formula  symmetry  case  expt.  method  remark  average volume per atom [Å^3/atom]
Hf2Cu2PbSiAs2  P-4m2  -  -  GGA-PBEsol  -  16.9
tetragonal cobalt monoboride  I41/amd  +1% (001) biaxial strain  unstrained CoB (Pnma): volume 7.86 Å³/atom (diffraction)  r²SCAN  -  7.7
bcc palladium  -  -  Pd (Fm-3m): volume 14.71 Å³/atom (diffraction)  SevenNet-l3i5 (machine-learned potential)  -  15.6
rhombohedral ordered Zr0.5Hf0.5O2  R-3m  -  -  GGA-PBEsol  -  10.7
MoPt2Cd  P4/mmm  -  -  DFT-LDA  -  15.4
half-Heusler YNiBi  F-43m  +2% biaxial strain in the (001) plane  -  GGA-PBEsol  -  22.4
monoclinic PbSnPd4YMg  C2/m  pressurized to 10 GPa  -  r²SCAN  -  17.2
monoclinic C7H4Cl2O  P21  +1.5% (001) biaxial strain  unstrained C7H4Cl2O (P21): volume 12.56 Å³/atom (120 K, diffraction)  r2SCAN+D3(BJ)  -  12.4
orthorhombic AlB2N2P  Imm2  -  -  GGA-PBEsol  -  9.0
L10 IrV  P4/mmm  -  volume 14.00 Å³/atom (diffraction)  r²SCAN  -  13.7
orthorhombic CoCdF5  Immm  AFM stacking of FM (110) layers  -  r²SCAN  -  14.2
rhombohedral ordered Na0.8Li0.2I  R-3m  -1% (11-20) biaxial strain  -  SevenNet-l3i5 (machine-learned potential)  -  32.9
β-stannous selenide  -  -  SnSe (Fm-3m): volume 27.27 Å³/atom (diffraction)  DFT-LDA  -  25.1
cubic hafnium(IV) oxide  -  -  volume 11.15 Å³/atom (diffraction)  r²SCAN  -  10.6
monoclinic ZrSc4O  C2/c  +1.5% [100] uniaxial strain  -  SevenNet-0 (machine-learned potential)  -  19.1
monoclinic Pt4Pd4Fe  C2/m  -  -  PET-OMat-S (machine-learned potential)  -  15.1
monoclinic C8H18N2O4  C2/m  pressurized to 2 GPa  C8H18N2O4 (C2/m) at ambient pressure: volume 8.38 Å³/atom (298 K, diffraction)  r2SCAN+D3(BJ)  -  7.2
GaAl5P5As  P3m1  -  -  GGA-PBEsol  -  20.8
tetragonal CoTi2N2  I4/mmm  -  -  MACE-MPA-0 (machine-learned potential)  -  10.1
hexagonal PuRbCO5  P63/mmc  -  -  LDA+U  doubtful: it relaxed to a cell whose proportions differ from the given one's by over 8%  13.8
orthorhombic Bi9Cd4Sr9  Pbam  +2% (010) biaxial strain  -  HISS  -  35.9
monoclinic AgPd2Sr2  C2/c  -  -  HSE  -  24.9
trigonal carborundum  P3m1  -  SiC (R3m): volume 10.36 Å³/atom (diffraction)  GFN1-xTB (tight binding)  -  11.5
hexagonal CdCaOS  P63mc  +1% [0001] uniaxial strain  -  PET-MAD-S 1.6+D3(BJ) (machine-learned potential)  -  19.2